Within WC, BiSi3 (Im-3m, #229) ((001) plane strained biaxially by -1%) (remark: doubtful) is found to have a mean Fermi velocity of 8.920 10⁵ m/s. Within SCAN, TlGaBi2 (P4/mmm) (remark: doubtful) is found to have a mean Fermi velocity of 6.646 10⁵ m/s. ReW2Ta (F-43m, #216) was studied in r2SCAN, where its mean Fermi velocity equals 4.963 10⁵ m/s. CaGe2 (Cmmm, #65) was studied in PBE+D3 (remark: doubtful), where its mean Fermi velocity equals 7.407 10⁵ m/s. Within LDA, AlFeCo2 (Fm-3m, #225) is found to have a mean Fermi velocity of 5.918 10⁵ m/s and a largest spin moment on one atom of 2.829 μB. As measured, CoFe0.5Al0.5 (Pm-3m) has an ordered moment of 2.68 μB (film, 10 nm, for Fe, 300 K, XMCD sum rules). hcp Re (P63/mmc) (+3% biaxial strain in the (11-20) plane, other dimensions held) was studied in PBE (remark: doubtful), where its mean Fermi velocity equals 4.725 10⁵ m/s. Within LDA, Ag2AuSn (P3m1) (+1.5% biaxial strain in the (0001) plane, other dimensions held) is found to have a mean Fermi velocity of 10.70 10⁵ m/s. ZrN (P63/mmc) (+3% biaxial strain in the (0001) plane) was studied in PBE (remark: doubtful), where its mean Fermi velocity equals 4.497 10⁵ m/s.